First-principles data

* zinc indium selenide (Fmm2): SevenNet-0+D3(BJ) (machine-learned potential) volume per atom 27 A^3/atom [experimental value: ZnIn2Se4 (I-4): volume = 26.60 Å³/atom (diffraction)]
* Ti4Fe2O (C2/m): PBE (remark: doubtful; without LO-TO splitting) top zone-centre optical mode 603 cm-1
* MgZn4O5 (P3m1): PBE electron effective mass m* 0.20 m₀
* 3R-MoSSe (R3m), +1% biaxial strain in the (0001) plane: PBE+D3(BJ) calculated band gap 0.7 eV [experimental value: MoSSe (Janus 1H monolayer, P3m1): optical gap = 1.75 eV (monolayer, 77 K, photoluminescence)]
* InSbSeTe2, 2D sheet: vdW-DF-cx (remark: doubtful) E_vac − E_VBM 5.6 eV
* YTaP2Cl2 (R-3m): PBE mass per unit volume 5.076 g/cm³, average nearest-neighbor distance 2.586 Å, lattice parameter along the a axis 4.639 Å, length of lattice vector c 21.20 Å, average distance from the Y site to its 8 nearest neighbors 2.982 Å
* Pb2TeS (P4/mmm): PET-OMAD-S (machine-learned potential) volume per atom 30 A^3/atom
* W3MoO12 (P4/mmm), +1% biaxial strain in (001), no Poisson relaxation: PBEsol energy difference ΔE with respect to the unstrained lattice 4.961 meV/atom, mean in-plane normal stress in the tension-positive convention 6.420 GPa
* ScCl (R-3m): LDA volume per atom 21 A^3/atom
* ZrTiTe4, sheet: PBE electron work function 4.9 eV
* Co3Pt2Cu3 (P4mm), +5.4% shear deformation between [001] and [110]: PBEsol average nearest-neighbor distance 2.482 Å, distance from cobalt to the closest atom in its first coordination shell 2.413 Å, maximum first-shell bond length around cobalt 2.743 Å
* TaCu5 (P6_322): rSCAN (remark: doubtful: the average over energy may be far from the value at the Fermi level itself, and can even change the other way) density of states N(E) averaged over approximately E_F ± 0.4 eV 0.522 states/eV per atom